Computed values

L12 AuCu3 [Pm-3m, no. 221]
functional: EAM (force field)
remark: without LO-TO splitting
highest zone-center phonon: 229 cm⁻¹

Hf5CuSn3 [P63/mcm, no. 193], uniaxial strain ∥ [0001]: -2.4%
functional: PBEsol
density of states within about 0.4 eV of the Fermi level: 0.686 states/eV per atom
energy relative to the unstrained cell: 8.294 meV/atom
uniaxial stress, positive in tension: -5.666 GPa

matlockite PbFCl
functional: PBEsol
shear modulus (Hill average): 21.26 GPa
Young's modulus (Hill average): 56.83 GPa
elastic constant C11: 88.10 GPa
elastic constant C12: 47.28 GPa
elastic constant C13: 45.64 GPa

Hf3Sn3N8 [R-3m, no. 166], -2% (11-20) biaxial strain
functional: PET-MAD-S 1.6 (machine-learned potential)
energy relative to the unstrained cell: 13.62 meV/atom
mean in-plane stress, positive in tension: -8.501 GPa

Bi2RuVO6 [P4/mmm, no. 123], pressurized to 12 GPa
functional: PBEsol+U+D3(BJ)
remark: doubtful
magnetic moment: 0.07 μB per atom

In4S3Se3 [P2/m, no. 10]
functional: PBE0@PBE
remark: doubtful: the step to a band edge, which was taken from another method's bands, may not hold here
calculated smallest direct gap: 1.557 eV

molybdenum disulfide (MoS2), 2D slab
functional: revPBE+SOC
formation energy: -0.83 eV per atom

GeSSe, 2D slab, in the unit cell of SnSSe
functional: HSE03
calculated band gap: 0.99 eV

La2PtAlSn2 [Imm2, no. 44], +1.6% (001) biaxial strain
functional: PBE
longest distance from Sn to its first shell of neighbours: 2.659 Å
strain normal to the (001) plane: -1.178 %

Hf2S3Te [P3m1, no. 156]
functional: PBEsol
density of states within about 0.2 eV of the Fermi level: 0.221 states/eV per atom

InGa [Aem2], +1.2% uniaxial strain along [001]
functional: r2SCAN
lattice constant a: 9.663 Å
lattice constant b: 4.912 Å
lattice constant c: 8.139 Å
density: 6.345 g/cm³
mean distance to the nearest neighbour: 2.694 Å
shortest distance from In to its first shell of neighbours: 2.820 Å

GeTi3O8 [P312], -3% uniaxial strain along [0001]
functional: PBEsol
mean transverse strain: 1.083 %

NiAs-type chromium monotelluride [P63/mmc, no. 194], uniaxial strain ∥ [11-20]: -1%
functional: PBEsol
magnetic moment: 1.70 μB per atom
expt.: unstrained CrTe (P63/mmc): saturation moment per atom = 1.25 μB (0 K)

ZrSnSe4, sheet, -0.5% uniaxial strain along a shortest lattice vector
functional: PBEsol
transverse strain in the plane: 0.220 %

WC-type tantalum carbide
functional: LDA
remark: without LO-TO splitting
highest zone-center phonon: 535 cm⁻¹

Zr3O [R32]
functional: PBE
formation energy: -1.40 eV per atom

HZO (HfZrO4) [Pc, no. 7], +0.5% (010) biaxial strain
functional: PBEsol
static dielectric constant: 19.5
expt.: Hf0.5Zr0.5O2 (ferroelectric orthorhombic, Pca21): static permittivity = 40 (film, 10 nm, C-V measurement)

gamma-gallium selenide, -1% (0001) biaxial strain
functional: SevenNet-0+D3(BJ) (machine-learned potential)
lowest optical phonon at the zone centre (negative if imaginary): 39.39 cm⁻¹

FeB-type titanium monosilicide
functional: PBE
volume: 14.9 Å³ per atom

Al4SeS3 [Pm]
functional: SevenNet-l3i5 (machine-learned potential)
remark: doubtful: it relaxed to a cell whose proportions differ from the given one's by over 8%
formation energy: -0.80 eV per atom

zinc-blende CdTe [F-43m]
functional: PET-OMat-S (machine-learned potential)
volume: 36.4 Å³ per atom
expt.: volume = 34.01 Å³/atom (diffraction)

magnesium metagermanate (MgGeO3) [Cm, no. 8], uniaxially strained by +1% along [100], zero transverse strain
functional: r2SCAN
remark: doubtful
hole mass (harmonic mean over directions): 4.098 m_e

TaWS2Se2 [P3m1], -4.5% biaxial strain in the (0001) plane
functional: PBE+D3(BJ)
lattice constant a: 3.142 Å
lattice constant c: 12.53 Å
density: 9.103 g/cm³
mean distance to the nearest neighbour: 2.453 Å
shortest distance from S to its first shell of neighbours: 2.397 Å
longest distance from S to its first shell of neighbours: 2.423 Å

orthorhombic Ti3Sn, uniaxial strain ∥ [010]: -1%
functional: LDA
volume: 16.9 Å³ per atom